Ti4CrFe3 [P4/mmm, no. 123] by WC → DOS within ~0.2 eV of E_F 0.657 states/eV per atom
BaCaCo2Si2 [P4mm, no. 99] by MACE-MPA-0 (machine-learned potential) (remark: doubtful: it relaxed to a cell whose proportions differ from the given one's by over 8%) → single-crystal elastic constant C44 19.59 GPa, Poisson's ratio from the Hill-averaged bulk and shear moduli 0.236, polycrystalline longitudinal elastic wave velocity v_l 3.938 km/s, v_t (polycrystal) 2.314 km/s, θ_D^el 272.5 K
Ni2AgCu2Al5 [C2/m, no. 12] by DFT (r2SCAN) → formation energy per atom -0.36 eV/atom
chalcopyrite-type ZnSiP2, (110)-plane biaxial strain: -2.4% by GW (G0W0@r2SCAN) → calculated minimum direct band gap 1.731 eV; vs observed: unstrained ZnSiP2 (chalcopyrite, I-42d): smallest direct gap 2.98 eV (A transition, pseudodirect material)
Co5Ga6 [Immm, no. 71], under uniaxial strain of +1% in the [100] direction by DFT-PBEsol → cell volume per atom 12.4 Å^3/atom
Hf5ZrZn2O2 [Amm2, no. 38], P = 4 GPa by DFT (r2SCAN) → cell volume per atom 15.9 Å^3/atom
Sn5Si8C [R3m, no. 160] by SevenNet-0 (machine-learned potential) (remark: doubtful: it relaxed to a cell whose proportions differ from the given one's by over 8%) → shear modulus (VRH average) 16.75 GPa, Hill-averaged Young's modulus 45.75 GPa, single-crystal elastic constant C11 70.89 GPa, single-crystal elastic constant C12 40.20 GPa, single-crystal elastic constant C13 49.00 GPa, single-crystal elastic constant C33 108.2 GPa
WMo3O8 [Immm, no. 71] by PBEsol+DMFT → largest persistent d-electron local moment in the paramagnet 0.249 Bohr magnetons, largest unscreened (instantaneous) d-shell local moment 1.649 Bohr magnetons, quasi-particle mass in units of the bare band mass 1.200
Pd3S [Cmcm, no. 63], (010)-plane biaxial strain: +1% by hybrid DFT (HSE06) → calculated energy band gap 0.00 eV
hexagonal Gd2O3 [P-3m1], +1.5% biaxial strain in the (10-10) plane, other dimensions held by optB86b-vdW+U+SOC → magnetic moment per atom 2.78 μB per atom
Sc4Fe2O [I4/mmm, no. 139], same cell size and shape as Sc4Ga2O by DFT (r2SCAN) → DOS within ~0.2 eV of E_F 0.831 states/eV per atom, spin polarisation in the vicinity of the Fermi level -21.88 %, largest local magnetic moment (spin contribution) 2.792 Bohr magnetons
Zr6CrAs2 [P-62m, no. 189], P = 5 GPa by DFT (LDA) → DOS within ~0.2 eV of E_F 0.830 states/eV per atom
V5Ru3 [P4/mmm, no. 123] by PET-OMat-S (machine-learned potential) → cell volume per atom 13.5 Å^3/atom
Ta2MoSi2C5 [P3m1, no. 156], P3m1-type order, 21% pairs of dissimilar atoms by DFT (r2SCAN) → ρ 7.704 g/cc, nearest-neighbor distance averaged over all atoms 1.970 Å, lattice parameter along the a axis 3.210 Å, lattice parameter c 27.73 Å
YGa2Sb [P4/mmm, no. 123] by TM → DOS within ~0.2 eV of E_F 0.324 states/eV per atom
Hf2Fe6B [Fm-3m, no. 225] by DFT (r2SCAN) → ρ 10.47 g/cc, nearest-neighbor distance averaged over all atoms 2.148 Å, lattice parameter along the a axis 7.640 Å, avg. 1NN shell distance (Fe site) 1.990 Å
Sr3MoSe6 [C2/m] by DFT (r2SCAN) → avg. 1NN shell distance (Se site) 2.548 Å
1T-SnSe2 [P-3m1], +1.5% biaxial strain in the (10-10) plane, other dimensions held by HSE06+D3 → nearest-neighbor distance averaged over all atoms 2.695 Å, shortest Sn–neighbor distance in the first coordination shell 2.695 Å, first-shell Sn bond distance (max.) 2.715 Å
GeSnTe2 [P4/mmm], +4.5% shear strain between [001] and [110] by revTPSS → reflectance R at λ = 589 nm 73.46 %, optical constant n at 589 nm 3.500, Im(ñ) at 589 nm 5.702, optical constant n at 193 nm 1.383, Im(ñ) at 193 nm 2.269
Ti6C5S [C2/m, no. 12] by SevenNet-0 (machine-learned potential) → B_0 238 GPa
BaSrO4 [C2/m, no. 12], P = 12 GPa by hybrid DFT (HSE06) → calculated energy band gap 4.13 eV
MgCd3SSe3 [P3m1, no. 156], (0001)-plane biaxial strain: -3% by SevenNet-0 (machine-learned potential) → cell volume per atom 27.3 Å^3/atom
AuCuS [Cmcm, no. 63] by MACE-MPA-0 (machine-learned potential) → shear modulus (VRH average) 18.45 GPa, Hill-averaged Young's modulus 49.64 GPa, max. Γ phonon freq. (computed cell) 347.1 1/cm, Poisson's ratio from the Hill-averaged bulk and shear moduli 0.345, polycrystalline longitudinal elastic wave velocity v_l 3.043 km/s, v_t (polycrystal) 1.480 km/s
Sr2UNiO6 [Fm-3m] by HSE12s → magnetic moment per atom 0.20 μB per atom
Si2H2Cl4 [P21/c, no. 14] by HISS → calculated minimum direct band gap 6.441 eV
LaYSc2O6 [P4/mmm, no. 123] by SCAN → direction-averaged hole mass m_h (harmonic mean) 0.726 m0
W3Cu2Al4 [C2/m, no. 12] by PET-OMAD-S (machine-learned potential) → lowest optical-branch frequency at the BZ center (negative for an imaginary mode) 70.27 1/cm
LiLa2RuO6 [C2/m, no. 12], under biaxial strain of -3.6% in the (001) plane, other dimensions fixed by DFT (r2SCAN) → largest local magnetic moment (spin contribution) 1.981 Bohr magnetons, strain energy per atom 33.54 meV atom⁻¹, ⟨σ_∥⟩ (tension positive) -13.00 GPa; vs observed: unstrained LiLa2RuO6 (P21/c): ordered moment 2.2 μB (powder, for Ru, neutron diffraction)
C6H20Cl2N2O10 [C2/c], at 1.5 GPa by PBE0-1/3 → calculated minimum direct band gap 9.554 eV
LaCoIr [Imma, no. 74], P = 20 GPa by BLYP → cell volume per atom 16.6 Å^3/atom
C18H8N4O2 [P21/c], at 2 GPa by rVV10 (remark: without LO-TO splitting) → highest Γ-point phonon frequency 3156 1/cm
WMo3Se8 [P-6m2, no. 187] by vdW-DF2 → formation energy per atom -0.53 eV/atom